Task: estimate the HSE06@PBE result for Zn3SSeTe (Cm) (uniaxial strain ε = -1.6% along [010]).
Answer: computed smallest direct gap 1.787 eV

Task: estimate the HSE06@PBE result for Y2GeSiO7 (Pm) (-2% isotropic strain within the (001) plane).
Answer: computed smallest direct gap 6.052 eV

Q: What does HSE06@PBE give for ordered Sn0.5Si0.5O2 (I-4) (+1% equibiaxial strain in (110), other strain components zero)?
A: The computed smallest direct gap is 5.309 eV.

Experiment gives CuI (γ, cubic, F-43m) a band gap of 3.12 eV (direct, at low temperature).
Task: estimate the HSE06 result for wurtzite CuI (P6_3mc).
Answer: computed smallest direct gap 2.737 eV

Task: estimate the HSE06@PBE result for ordered Ge0.5Si0.5O2 (P2_1) (applied [001]–[010] shear of +2.25%).
Answer: computed smallest direct gap 5.899 eV

Q: What does PBEsol give for ordered Cd0.75Hg0.25S (P3m1) (uniaxial strain ε = -1% along [11-20])?
A: The computed smallest direct gap is 0.479 eV.

Q: What does PBE0 give for ordered InSb0.5P0.5 (P-4m2)?
A: The computed smallest direct gap is 0.848 eV.

Task: estimate the HSE06@PBE result for ordered Cd0.25Zn0.75Te (P-43m).
Answer: computed smallest direct gap 1.909 eV

Task: estimate the PBE result for tetragonal SrC2 (uniaxial strain ε = -1.5% along [110]).
Answer: computed smallest direct gap 2.404 eV

In the lab, AlAs (zincblende, F-43m) shows a smallest direct gap of 3.0 eV.
Q: What does PBEsol give for wurtzite AlAs (P63mc)?
A: The computed smallest direct gap is 1.700 eV.

As measured, NaI (Fm-3m) has a band gap of 5.9 eV (at an uncertain temperature).
Task: estimate the PBE0@PBE result for NaI (Fm-3m).
Answer: computed smallest direct gap 5.402 eV

In experiments on Al0.5In0.5N (alloy, wurtzite, P63mc), the optical gap is 2.56 eV (film, sputtered on sapphire, degenerate n-type 10^20-10^21 cm-3, Burstein-Moss shifted).
Q: What does HSE06@PBE give for InAlN2 (P3m1) (+1% biaxial strain in the (10-10) plane)?
A: The computed smallest direct gap is 1.910 eV.

Q: What does PBEsol give for SnPb4S4Te (R3m) (uniaxial strain ε = +1.5% along [010]) (remark: doubtful: the gap is so narrow that the bands may be crossed or inverted)?
A: The computed smallest direct gap is 0.130 eV.

Q: What does PBE give for ordered In0.5Ga0.5P0.5As0.5 (P-4m2)?
A: The computed smallest direct gap is 0.192 eV.

Task: estimate the HSE06 result for NaAg3Li4S4 (sodium silver lithium sulfide) (P-43m).
Answer: computed smallest direct gap 2.138 eV

As measured, unstrained AgGaSe2 (chalcopyrite, I-42d) has a band gap of 1.74 eV (direct).
Task: estimate the HSE06@PBE result for chalcopyrite AgGaSe2 (I-42d) (-3.6% biaxial strain in the (001) plane).
Answer: computed smallest direct gap 1.335 eV

Task: estimate the r2SCAN result for CsRbGa2BrCl5 (Imm2).
Answer: computed smallest direct gap 2.051 eV

In experiments on BN (hexagonal (layered), P63/mmc), the smallest direct gap is 6.42 eV (film, 300 K, photocurrent excitation spectroscopy).
Task: estimate the LDA (VWN) result for BN (P-6m2) (uniaxial strain ε = -1% along [11-20]).
Answer: computed smallest direct gap 4.297 eV

Q: What does PBEsol give for ordered KTa0.5Nb0.5O3 (Pm)?
A: The computed smallest direct gap is 2.166 eV.

In experiments on K0.5Bi0.5TiO3 (alloy, P4mm) at ambient pressure, the optical gap is 3.01 eV (ceramic, direct, (αhν)^2 plot, UV-visible Tauc plot).
Q: What does PBE+SOC give for KBiTi2O6 (potassium bismuth titanium oxide) (Fm-3m) (under 4 GPa pressure)?
A: The computed smallest direct gap is 1.173 eV.

Task: estimate the RPBE result for Hf2ZrO6 (hafnium zirconium oxide) (P-3m1) (under 5 GPa pressure).
Answer: computed smallest direct gap 3.814 eV

Q: What does PBE give for a 2D sheet of YCl3 (yttrium chloride)?
A: The computed smallest direct gap is 5.004 eV.

Experimentally, NbYBa2O6 (Fm-3m) has a band gap of 3.8 eV (powder, diffuse reflectance).
Task: estimate the PBE0@PBE result for double perovskite NbYBa2O6.
Answer: computed smallest direct gap 5.523 eV

Q: What does HSE06@PBE give for InGa2Al3N6 (P3m1)?
A: The computed smallest direct gap is 2.238 eV.